First-principles data

At the HSE06 hybrid DFT level, In3 Na1 P2 Te2 (space group P4̄m2, no. 115) shows a theoretical smallest direct gap of 1.237 eV. According to DFT (PBEsol), Cr1 Ni2 (space group P6₃/mmc, no. 194) (in the CrRh₂ lattice) has a net magnetic moment of 0.3 μB/atom. At the DFT (PBEsol) level, Cu2 Ge1 La1 Si1 (space group I4mm, no. 107) shows a volume of 17 Å³/atom. According to MACE-MPA-0 (machine-learned potential), ordered ScSi₁.₅Ge₀.₅ (space group R3̄m, no. 166) has a volume of 17 Å³/atom. According to DFT (PBEsol), ordered Mg₀.₂₅Hg₀.₇₅S₀.₅Te₀.₅ (space group Amm2, no. 38) (in the CdHg₃S₂Te₂ lattice) (remark: without LO-TO splitting) has a highest zone-center phonon frequency of 294 cm-1. At the r2SCAN meta-GGA level, Au1 Ge1 Zn2 (space group P6₃/mmc, no. 194) shows a volume of 17 Å³/atom. According to r2SCAN meta-GGA, ordered Sn₀.₁Ge₀.₃Si₀.₆ (space group I4̄m2, no. 119) (uniaxially strained by -3% along [110]) has a lowest optical phonon at the zone centre (negative if imaginary) of 68.60 cm⁻¹. According to DFT (PBEsol), Sc4Al3InO12 (space group P-1) has a mean electron effective mass of 3.13 m_e. At the rev-vdW-DF2 level, Al1 S1 Si1 (space group R3̄m, no. 166) (P = 4 GPa) (remark: without LO-TO splitting) shows a highest zone-center phonon frequency of 533 cm-1. According to DFT (PBEsol), MgCdSe2 (space group P-4m2) has a theoretical band gap of 1.4 eV. At the r2SCAN meta-GGA level, Nb1 Ta1 V1 (space group Imma, no. 74) (+3% shear, axes [100] and [001]) shows a density of states within about 0.2 eV of the Fermi level of 1.247 states/eV per atom, an energy relative to the unstrained cell of 2.129 meV/atom and a shear stress of 1.343 GPa. At the DFT (PBEsol) level, ordered Hg₀.₈Zn₀.₂Se₀.₂Te₀.₈ (space group R3m, no. 160) (remark: without LO-TO splitting) shows a highest zone-center phonon frequency of 178 cm-1. According to r2SCAN meta-GGA, chalcopyrite ZnGeSb₂ ((001) biaxial strain, ε = +3%) has a lattice constant a of 6.302 Å, a lattice constant c of 11.82 Å, a density of 5.397 g/cm³, a mean distance to the nearest neighbour of 2.670 Å, a shortest distance from Ge to its first shell of neighbours of 2.680 Å and a longest distance from Ge to its first shell of neighbours of 2.680 Å. At the TPSS level, Cs1 K1 O2 Pd1 (space group C2/m, no. 12) (remark: doubtful) shows a hole mass (harmonic mean over directions) of 1.723 m_e. At the rev-vdW-DF2 level, Mn2FeNi (space group Pmm2) (at 4 GPa) shows a volume of 10 Å³/atom. At the r²SCAN+rVV10 level, Ba1 In1 Ni1 (space group P6₃/mmc, no. 194) shows a volume of 28 Å³/atom. At the r2SCAN meta-GGA level, CeCuGe (space group P63/mmc) (-1.6% biaxial strain in the (0001) plane) shows a net magnetic moment of 0.4 μB/atom. Experiment gives unstrained CeCuGe (P63/mmc) a saturation moment per atom of 0.4 μB (powder, 4.2 K, magnetization to 35 T extrapolated to zero field). At the DFT (PBEsol) level, In2 O1 Y4 (space group I4/mmm, no. 139) shows an elastic constant C44 of 23.73 GPa, a Poisson's ratio (Hill average) of 0.277, a longitudinal speed of sound in a polycrystal of 4.580 km/s, a transverse speed of sound in a polycrystal of 2.546 km/s and an elastic Debye temperature of 291.4 K. According to HSE06 hybrid DFT, RbICl2 (space group P63/mmc) (remark: doubtful: it includes the strain energy of another functional's geometry) has a formation energy of -1.2 eV/atom. In the lab, RbICl2 (Pnma) shows a formation enthalpy of -491.3 kJ/mol (powder, reaction calorimetry with aqueous silver nitrate). According to AM05, K1 Na1 Sc1 Se4 Y1 (space group P2/m, no. 10) has a theoretical band gap of 1.5 eV. According to r2SCAN meta-GGA, Ag1 B2 Cu1 S4 (space group I4̄, no. 82) has a volume of 15 Å³/atom. At the DFT (PBEsol) level, GeSiO4 (space group Cmmm) (remark: without LO-TO splitting) shows a highest zone-center phonon frequency of 871 cm-1. According to DFT (PBEsol), TaNbWRu3 (space group Pm) has a formation energy of -0.2 eV/atom. At the DFT (PBEsol) level, CaAg2TiS4 (space group I-4) shows an elastic constant C13 of 55.84 GPa, an elastic constant C33 of 73.28 GPa, an elastic constant C44 of 3.06 GPa, a Poisson's ratio (Hill average) of 0.455, a longitudinal speed of sound in a polycrystal of 4.177 km/s and a transverse speed of sound in a polycrystal of 1.203 km/s.